{"compound": "HfSn₂S₆", "space_group": "#148", "system": "at a pressure of 1 GPa", "method": "optB88-vdW", "volume [Å³ per atom]": 22.6}
{"compound": "Hf2AlSi2", "space_group": "Immm", "system": "+1.6% biaxial strain in the (010) plane", "method": "PET-MAD-S 1.6 (machine-learned potential)", "volume [Å³ per atom]": 16.8}
{"compound": "V3W5", "space_group": "Im-3m", "method": "OFR2", "volume [Å³ per atom]": 14.7}
{"compound": "MgZn2Se2Te", "space_group": "Cm", "method": "WC", "volume [Å³ per atom]": 26.3}
{"compound": "Zn₂CdHgS₃Se", "space_group": "#6", "system": "(001) in-plane biaxial strain of +2.4%", "method": "Stillinger-Weber (force field)", "volume [Å³ per atom]": 23.7}
{"compound": "In₂Al₃As₂Sb₃", "space_group": "#160", "method": "AM05", "volume [Å³ per atom]": 29.0}
{"compound": "InCuHfSe₃", "space_group": "#63", "method": "r2SCAN", "volume [Å³ per atom]": 23.3}
{"compound": "BaAg₂Sn₂", "space_group": "#139", "system": "(100) in-plane biaxial strain of -1.5%", "observed": "unstrained BaAg2Sn2 (I4/mmm): volume 26.26 Å³/atom (diffraction)", "method": "TM", "volume [Å³ per atom]": 25.5}